SevenNet-0 (machine-learned potential) gives ordered Cd0.5Zn0.5F2 (Cmmm) a formation energy of -2.21 eV per atom. GGA-PBE predicts that Pt4Mn3Al (Im-3m) (constrained to the Ni4Mn3Al lattice) has a density of states within about 0.2 eV of the Fermi level of 1.029 states/eV per atom, a spin polarisation near the Fermi level of -41.30 % and a largest spin moment on one atom of 3.125 μB. GGA-PBEsol predicts that TiTaW2 (P-3m1) (+2% uniaxial strain along [11-20]) has a volume of 16.2 Å³ per atom. LDA predicts that HfTi3O8 (C222) (+2.25% uniaxial strain along [100], other dimensions held) has an electron effective mass of 0.61 electron masses. PW91 gives BaNi2P2O8 (R-3) (remark: doubtful: it includes the strain energy of another functional's geometry) a formation energy of -2.01 eV per atom. LDA predicts that InGa3O6 (R3) has a computed band gap of 2.13 eV. Experiment gives (In0.25Ga0.75)2O3 (alloy) a band gap of 4.55 eV (film). r²SCAN predicts that Ti3VB4 (Pm) (biaxial ε∥ = +2%, (001) plane) has a density of states within about 0.2 eV of the Fermi level of 0.485 states/eV per atom. GGA-PBEsol predicts that LuNi4P2 (P4_2/mnm) (biaxial ε∥ = -0.75%, (100) plane) has a volume of 12.1 Å³ per atom. GGA-PBEsol gives GeSn2N4 (P2_1/m) (applied [100]–[010] shear of +5.4%) a lowest optical phonon at the zone centre (negative if imaginary) of 61.46 cm⁻¹. GGA-PBEsol gives ordered Sc0.25Al0.75N (P-43m) a formation energy of -1.48 eV per atom. MACE-MPA-0 (machine-learned potential) gives MoVP2 (Imm2) (remark: without LO-TO splitting) a highest zone-center phonon of 338 cm⁻¹. MACE-MPA-0 (machine-learned potential) predicts that Ti2RuAl (P4/mmm) has a formation energy of -0.51 eV per atom. PET-OMAD-S (machine-learned potential) predicts that La2WS6 (R-3) has a bulk modulus of 29 GPa. GGA-PBEsol predicts that NiAs-type NiTe (remark: doubtful) has a formation energy of -0.24 eV per atom. When it is measured, the formation enthalpy is -38 kJ/mol (298 K). GGA-PBE gives Ta2S5 (I4/mmm) a volume of 34.5 Å³ per atom. SevenNet-l3i5 (machine-learned potential) predicts that AuScSbCl (R3m) (at p = 1.5 GPa) has a volume of 25.1 Å³ per atom. GFN1-xTB (tight binding) predicts that W3VS8 (Imm2) has a volume of 16.5 Å³ per atom. GGA-PBEsol gives ordered TiSi0.5Ge0.5 (Pmmm) (uniaxially strained by -1% along [001]) a volume of 14.8 Å³ per atom. GGA-PBE predicts that Pd2BiAs (P-6m2) has a formation energy of -0.24 eV per atom. GGA-PBEsol gives Cd2ScAl3O8 (R-3m) (constrained to the Zn2ScAl3O8 lattice) a mean distance to the nearest neighbour of 1.916 Å and a mean distance from the Cd site to its 4 nearest neighbours of 2.060 Å. revTPSS predicts that Ti2WVSi4 (Pmmm) has a volume of 13.8 Å³ per atom. SevenNet-l3i5 (machine-learned potential) predicts that Zr2OsCu (P4/mmm) has a volume of 17.8 Å³ per atom. SevenNet-l3i5 (machine-learned potential) gives LaYAl2O6 (R32) a volume of 10.8 Å³ per atom. GGA-PBE gives cubic Co3O4 (uniaxially strained by +1.5% along [001]) (remark: doubtful) a volume of 9.3 Å³ per atom. Experiment gives unstrained Co3O4 (Fd-3m) a volume of 9.43 Å³/atom (301 K, diffraction). LDA gives an isolated sheet of TiSnS2Se2 a work function of 6.08 eV. GFN1-xTB (tight binding) gives SiGe (P3m1) (at 2 GPa) (remark: without LO-TO splitting) a highest zone-center phonon of 450 cm⁻¹. Measurements on Si0.5Ge0.5 (diamond-type random alloy, Fd-3m) find a highest zone-centre phonon of 490 cm⁻¹ (film, 300 K, Raman scattering). GGA-PBEsol predicts that Al6MoO12 (R-3) (applied [11-20]–[1-100] shear of +1.12%) (remark: doubtful) has an electron effective mass of 6.12 electron masses. MACE-MPA-0 (machine-learned potential) gives HfNb3O8 (Pmmm) ((001) in-plane biaxial strain of +1.6%, no out-of-plane cell relaxation) an energy relative to the unstrained cell of 9.685 meV/atom and a mean in-plane stress, positive in tension of 7.478 GPa. HSE06@PBE gives Cd5MgS5Se (P3m1) a computed smallest direct gap of 1.900 eV. GGA-PBEsol predicts that Nb2SnO6 (P-3m1) (remark: without LO-TO splitting) has a highest zone-center phonon of 671 cm⁻¹. GGA-PBEsol gives GeSi3 (R3m) (+2.4% biaxial strain in the (0001) plane) a strain normal to the (0001) plane of -0.996 %. HSE06@PBE predicts that MgSiO3 (C2/m) has a computed band gap of 6.56 eV. When MgSiO3 (enstatite, Pbca) is measured, the band gap is 8.8 eV (300 K, normal-incidence specular reflectance).